Calculations on In3AlGaP2As3 in Pm (ε = -2.4% along [001], all other strain components zero) with HSE06 yield a theoretical band gap of 1.2 eV.
With OFR2, we obtain for YLu2Au3 in P4/mmm an E_form of -0.9 eV atom⁻¹.
With LDA, we obtain for CoPdSi2 in Pmc2_1 a N(E) within ~0.2 eV of EF of 0.290 states/eV per atom.
Calculations on VFe2Ni5 in I4/mmm with PET-OMat-S (machine-learned potential) yield a lowest q = 0 optical phonon frequency ν_opt (minus sign if imaginary) of 119.5 cm-1.
With HSE06, we obtain for TiRuAl5 in P4/mmm a N(E) within ~0.2 eV of EF of 0.277 states/eV per atom.
Experimentally, C22H12S4 (P-1) has a volume of 10.92 Å³/atom (93 K, diffraction). Calculations on C22H12S4 in P-1 with vdW-DF2 yield a volume per atom of 11 Å³ per atom.
With PBEsol, we obtain for Ti3Co3RuAl in C222_1 (sheared by +4.5% between the [100] and [010] axes) a net spin moment of 0.2 μB per atom.
With PBEsol, we obtain for La3Pd4Si4 in Immm a volume per atom of 20 Å³ per atom.
With WC, we obtain for Zr4VN5 in R-3m (remark: doubtful: it includes the strain energy of another functional's geometry) an E_form of -2.0 eV atom⁻¹.
With r²SCAN, we obtain for SrPtO3 in P6_322 (remark: doubtful: the result may have an error that comes from the set-up or the analysis) an electron effective mass m* of 1.59 m_e.
With BEEF-vdW, we obtain for UFe2Ge2 in I4/mmm (remark: doubtful: the cell isn't fully relaxed) a net spin moment of 0.3 μB per atom.
With PBEsol, we obtain for Co2GaGe in Fm-3m (+2.25% uniaxial strain along [111]) a N(E) within ~0.2 eV of EF of 0.412 states/eV per atom, a mean carrier speed at the Fermi energy of 4.567 10⁵ m/s, a spin polarization P close to the Fermi level of 26.89 %, a max. atomic spin moment ms of 0.617 μB, a MAE (positive for easy axis) of -0.006 meV/atom and a MAE per unit volume (positive for easy-axis anisotropy) of -0.086 MJ/m³.
Calculations on C16H12O2 in P2_1 with LDA (remark: doubtful: it includes the strain energy of another functional's geometry) yield an E_form of -0.1 eV atom⁻¹.
With PBEsol, we obtain for Cd2Zn2S3Se in P3m1 (lattice fixed to that of Mg2Zn2S3Se) (remark: doubtful) an average high-frequency dielectric constant of 6.469 and an orientationally averaged refractive index in the long-wavelength limit of 2.543.
With HSE06, we obtain for Ag2Ni5 in I4/mmm (remark: doubtful: the cell isn't fully relaxed) an E_form of 0.1 eV atom⁻¹.
With r²SCAN, we obtain for SiSn in Pm-3m a volume per atom of 21 Å³ per atom.
Measurements on ZnSe (F-43m) find a formation enthalpy of -163 kJ/mol. With HSE06, we obtain for ZnSe in P63/mmc (remark: doubtful: it includes the strain energy of another functional's geometry) an E_form of -0.5 eV atom⁻¹.
With MACE-MPA-0 (machine-learned potential), we obtain for YZrGe in P4/nmm (remark: without LO-TO splitting) a highest Γ-point phonon frequency of 223 cm-1.
With HSE06, we obtain for RbKCsP in P63mc a density of 2.872 g cm⁻³, an average nearest-neighbor distance ⟨dNN⟩ of 3.353 Å, a unit-cell edge length a of 6.152 Å, a c lattice constant of 10.18 Å and an average of the 3 shortest interatomic distances from the Cs site of 3.561 Å.
Calculations on HfZr2Ru4Ge2Si2 in Immm with HSE06 yield a volume per atom of 16 Å³ per atom.
Calculations on Al2Ti2O7 in C2/c (at 6 GPa) with PBEsol yield a volume per atom of 11 Å³ per atom.
Calculations on Na4SrCO in P-6m2 with r²SCAN yield a volume per atom of 21 Å³ per atom.
With TPSS, we obtain for carbon dioxide (CO2) in P4_2/mnm a theoretical band gap of 7.1 eV.
With PBEsol, we obtain for Cu3IrCd8 in Pm-3m a theoretical band gap of 0.0 eV.